Simulation summary

tetragonal BaMgGaSn2 [I-4m2]
functional: r2SCAN
remark: without LO-TO splitting
highest zone-center phonon frequency: 223 cm-1

monoclinic Ag3AuAl [Cm]
functional: PBEsol
volume: 16.4 Å³/atom

monoclinic In4N3P [Pm]
functional: r2SCAN
volume: 17.8 Å³/atom

ScPdNiGa [F-43m]
functional: PBEsol
density of states within about 0.2 eV of the Fermi level: 0.546 states/eV per atom
mean Fermi velocity: 5.397 10⁵ m/s
shear modulus (Hill average): 37.70 GPa
Young's modulus (Hill average): 104.2 GPa
elastic constant C11: 173.3 GPa
elastic constant C12: 132.9 GPa

orthorhombic molybdenum monophosphide (MoP) [Cmcm]
functional: HISS
volume: 13.5 Å³/atom
expt.: MoP (P-6m2): volume = 14.35 Å³/atom (diffraction)

tetragonal NaGaS2 [I4/mcm]
functional: HISS
mean electron effective mass: 0.27 m_e

tetragonal CuSc2AsS2 [I-4m2]
functional: HSE06
lowest optical phonon at the zone centre (negative if imaginary): 48.94 cm⁻¹

cubic Cs2KRhF6 [Fm-3m]
functional: PBEsol
static dielectric constant: 7.4

RbInSe [Cmcm], +2% uniaxial strain along [010], other dimensions held
functional: r2SCAN
energy relative to the unstrained cell: 1.818 meV/atom
uniaxial stress, positive in tension: 0.824 GPa

monoclinic Sc2GaN3 [P21/m]
functional: HSE06
theoretical smallest direct gap: 1.934 eV

rhombohedral Y2ZnCo3 [R-3m]
functional: r2SCAN
remark: doubtful: it relaxed to a cell whose proportions differ from the given one's by over 8%
density of states within about 0.2 eV of the Fermi level: 0.617 states/eV per atom
spin polarisation near the Fermi level: 2.85 %
shear modulus (Hill average): 40.41 GPa
Young's modulus (Hill average): 106.1 GPa
elastic constant C11: 186.3 GPa
elastic constant C12: 79.76 GPa

wurtzite-kesterite CZSiS
functional: r2SCAN+D3(BJ)
mean electronic relative permittivity: 6.738
long-wavelength refractive index (mean over directions): 2.596

orthorhombic Al3Ti3In2 [Amm2], in the unit cell of Mg3Ti3In2
functional: r2SCAN
density of states within about 0.2 eV of the Fermi level: 0.796 states/eV per atom
spin polarisation near the Fermi level: -3.93 %
largest spin moment on one atom: 0.641 μB

tetragonal Ti5Ni3 [P4/mmm]
functional: r2SCAN+rVV10
volume: 14.1 Å³/atom

Mg2Li [C2/c]
functional: r2SCAN
density: 1.435 g/cm³
mean distance to the nearest neighbour: 3.038 Å
lattice constant a: 9.201 Å
lattice constant b: 5.527 Å
lattice constant c: 5.926 Å
β of the conventional cell: 121.4 °

orthorhombic BaAg2SiS4 [I222]
functional: r2SCAN
remark: without LO-TO splitting
highest zone-center phonon frequency: 510 cm-1

monoclinic ordered Cd0.75Zn0.25Te [Pm]
functional: Stillinger-Weber (force field)
bulk modulus: 45 GPa

Li3NbO4 [I4/mmm], -1.5% biaxial strain in the (110) plane
functional: r2SCAN
energy relative to the unstrained cell: 3.181 meV/atom
mean in-plane stress, positive in tension: -3.884 GPa

hexagonal La2O3 [P-3m1]
functional: LDA
volume: 15.6 Å³/atom
expt.: La2O3 (Ia-3): volume = 18.62 Å³/atom (diffraction)

monoclinic InAlBP3 [Cm], uniaxial strain ε = -1.2% along [010]
functional: WC
volume: 18.3 Å³/atom

BaNb2O6 [C2/m], on the lattice of SrNb2O6
functional: HSE06
mean distance to the nearest neighbour: 1.930 Å
mean distance from the Ba site to its 6 nearest neighbours: 2.575 Å

monoclinic YScLu4Ta2O14 [C2/m]
functional: GAM
formation energy: -2.89 eV/atom

thortveitite-type YDS
functional: HSE06
theoretical band gap: 6.61 eV

hexagonal BaLiSn [P63/mmc]
functional: vdW-DF-C09
formation energy: -0.57 eV/atom

trigonal ordered ZnS0.125Se0.875 [P3m1]
functional: HSE06
theoretical band gap: 2.50 eV

BaO2 [Cmcm], -1.2% uniaxial strain along [010]
functional: GAM
remark: doubtful: it relaxed to a cell whose proportions differ from the given one's by over 8%
energy relative to the unstrained cell: 0.161 meV/atom
uniaxial stress, positive in tension: -0.070 GPa

triclinic K2Al2Se3S [P1]
functional: PET-MAD-S 1.6 (machine-learned potential)
bulk modulus: 15 GPa

tetragonal V2MnRu2Ir [I4/mmm]
functional: HSE06
remark: not the ground state
formation energy: -0.50 eV/atom

rhombohedral Cd3Zn4Se7 [R3m], ε_biax = -2% in the (0001) plane
functional: Stillinger-Weber (force field)
lowest optical phonon at the zone centre (negative if imaginary): 28.02 cm⁻¹

Zn5S4Te [I-4]
functional: DSH
theoretical band gap: 3.44 eV

Lu2Se3 [R-3c]
functional: r2SCAN+SOC
volume: 27.0 Å³/atom

cubic ScZrAl4 [F-43m]
functional: r2SCAN-L
density of states within about 0.2 eV of the Fermi level: 0.386 states/eV per atom